Simulation summary

trigonal ZrSnPtS6 (P3m1)
functional: r2SCAN+D3(BJ)
softest optical mode frequency at q = 0 (negative if unstable): 24.60 cm-1

Li2CdI4 (P-42m), +2.4% biaxial strain in the (001) plane
functional: DFT-r2SCAN
remark: without LO-TO splitting
top zone-centre optical mode: 293 cm-1

tetragonal NaLiTeO4 (I-4)
functional: HSE06+BSE
ground-state direct-exciton binding energy: 2.669 eV
lowest bright exciton energy: 3.369 eV

orthorhombic ZrGeO4 (Cmmm), biaxially strained by +1.6% in the (010) plane
functional: rigid-ion Morse (force field)
volume per atom: 11.4 Å3/atom
lab value: unstrained ZrGeO4 (I41/a): volume = 10.41 Å³/atom (diffraction)

monoclinic Ca2Sb2O7 (C2/m)
functional: PET-OMat-S (machine-learned potential)
volume per atom: 16.7 Å3/atom
lab value: Ca2Sb2O7 (Fd-3m): volume = 12.27 Å³/atom (diffraction)

hexagonal ZrNiGe (P-62m)
functional: DFT-r2SCAN
volume per atom: 15.6 Å3/atom

orthorhombic CsKPdCl4 (Pmmm), biaxially strained by -1.5% in the (001) plane
functional: PET-MAD-S 1.6 (machine-learned potential)
volume per atom: 32.4 Å3/atom

rhombohedral Na2LiAc3Sb3H3 (R32)
functional: DFT-HSE06
remark: doubtful: it includes the strain energy of another functional's geometry
mixing enthalpy with respect to P3m1 LiAcSbH and P3m1 NaAcSbH: 1.889 meV per atom

monoclinic PbBrI (C2/m)
functional: DFT-HSE06
calculated smallest direct gap: 3.180 eV

trigonal Co2CdGe2 (P-3m1)
functional: HISS
volume per atom: 14.3 Å3/atom

layered LiMoO2 (R-3m), under 6 GPa pressure
functional: HSE12s
volume per atom: 8.4 Å3/atom

Hf2TaWC4 (I4/mmm)
functional: DFT-PBEsol
formation energy per atom: -0.65 eV/atom

orthorhombic Sc2Se3 (Pnma)
functional: DFT-r2SCAN
remark: doubtful: the gap is so narrow that the bands may be inverted
reciprocal of the direction-averaged inverse hole effective mass: 0.665 m_e

Ti2Ru3PtAl2 (P4/mmm)
functional: HSE12s+SOC
calculated E_g: 0.00 eV

orthorhombic CoBiTe (Pmn21)
functional: DFT-HSE06
volume per atom: 22.0 Å3/atom

rhombohedral Sr3In4O9 (R3)
functional: DFT-PBEsol
volume per atom: 14.7 Å3/atom